{"formula": "ZnPt5", "sg": "#123", "xc": "GGA-PBEsol", "average volume per atom [Å³/atom]": 15}
{"formula": "U2Ru2Sn", "sg": "P4/mbm", "xc": "MACE-MPA-0 (machine-learned potential)", "average volume per atom [Å³/atom]": 20}
{"formula": "AlGaSb2", "sg": "#31", "xc": "GGA-PBEsol", "average volume per atom [Å³/atom]": 29}
{"formula": "ZrCaO3", "sg": "#63", "xc": "GGA-PBEsol", "average volume per atom [Å³/atom]": 12, "observed": "ZrCaO3 (Pm-3m): volume 12.99 Å³/atom (diffraction)"}
{"formula": "Ni3RuCo4Si3Ge", "sg": "Pm", "xc": "GGA-PBEsol", "average volume per atom [Å³/atom]": 11}
{"formula": "SnAl2Cu7Pd2", "sg": "#44", "xc": "PET-OMat-S (machine-learned potential)", "average volume per atom [Å³/atom]": 14}
{"formula": "YPtAl", "sg": "Pnma", "xc": "MACE-MPA-0 (machine-learned potential)", "average volume per atom [Å³/atom]": 20}
{"formula": "AgAlSTe", "sg": "I212121", "xc": "HSE", "remark": "doubtful: two programs disagree under PBEsol", "average volume per atom [Å³/atom]": 26}
{"formula": "Sn3SiSe5O3", "sg": "#5", "xc": "r²SCAN", "average volume per atom [Å³/atom]": 24}
{"formula": "LaSb", "sg": "#123", "xc": "GGA-PBEsol", "average volume per atom [Å³/atom]": 29, "observed": "LaSb (Fm-3m): volume 33.93 Å³/atom (diffraction)"}
{"formula": "Sc5GeSe2S3", "sg": "#12", "xc": "r²SCAN", "average volume per atom [Å³/atom]": 21}
{"formula": "Zr3SiO", "sg": "#63", "xc": "CHGNet 0.3.0 (machine-learned potential)", "average volume per atom [Å³/atom]": 17}
{"formula": "InGaS3", "sg": "Cc", "xc": "GGA-PBEsol", "average volume per atom [Å³/atom]": 24}
{"formula": "Pb4SSe3", "sg": "#12", "xc": "r²SCAN", "average volume per atom [Å³/atom]": 29}
{"formula": "Co4Rh", "sg": "#166", "xc": "r²SCAN", "average volume per atom [Å³/atom]": 12}
{"formula": "InSbS", "sg": "Pm", "xc": "r2SCAN+D3(BJ)", "average volume per atom [Å³/atom]": 31}
{"formula": "SnPt2SrAs", "sg": "#11", "xc": "GGA-PBEsol", "average volume per atom [Å³/atom]": 21}
{"formula": "MoW4Ta", "sg": "#164", "xc": "PET-OMAD-S (machine-learned potential)", "average volume per atom [Å³/atom]": 16}
{"formula": "Rb2ZrCl4Br2", "sg": "C2/m", "xc": "PET-OMAD-S+D3(BJ) (machine-learned potential)", "remark": "doubtful", "average volume per atom [Å³/atom]": 28}
{"formula": "ScNi5Al4", "sg": "P4/mmm", "xc": "PET-OMat-S (machine-learned potential)", "average volume per atom [Å³/atom]": 13}
{"formula": "BaAsF", "sg": "#12", "xc": "r²SCAN", "average volume per atom [Å³/atom]": 25}
{"formula": "Hg2PoTe", "sg": "P4/mmm", "xc": "HISS", "average volume per atom [Å³/atom]": 29}
{"formula": "PdF4", "sg": "Fdd2", "xc": "MACE-MPA-0+D3(BJ) (machine-learned potential)", "average volume per atom [Å³/atom]": 13, "observed": "volume 12.57 Å³/atom (diffraction)"}
{"formula": "In2PdSc", "sg": "#63", "xc": "r²SCAN", "average volume per atom [Å³/atom]": 21}
{"formula": "Zn4HgS4Se", "sg": "#44", "xc": "Stillinger-Weber (force field)", "average volume per atom [Å³/atom]": 21}
{"formula": "Ag2HgGeSe2Te2", "sg": "Fmm2", "xc": "GGA-PBEsol", "average volume per atom [Å³/atom]": 29}
{"formula": "Al2CuAu6", "sg": "#69", "xc": "GGA-PBEsol", "average volume per atom [Å³/atom]": 16}
{"formula": "AlP", "sg": "P42/mnm", "xc": "r²SCAN", "average volume per atom [Å³/atom]": 21}
{"formula": "PdPt2Ca4", "sg": "#166", "xc": "r²SCAN", "average volume per atom [Å³/atom]": 24}
{"formula": "GaZnPdIr2FeTi2", "sg": "#24", "xc": "GGA-PBEsol", "average volume per atom [Å³/atom]": 14}
{"formula": "Y2PTe", "sg": "#63", "xc": "GGA-PBEsol", "average volume per atom [Å³/atom]": 25}
{"formula": "L10 MnNi", "xc": "r2SCAN+rVV10", "average volume per atom [Å³/atom]": 12, "observed": "volume 11.89 Å³/atom (diffraction)"}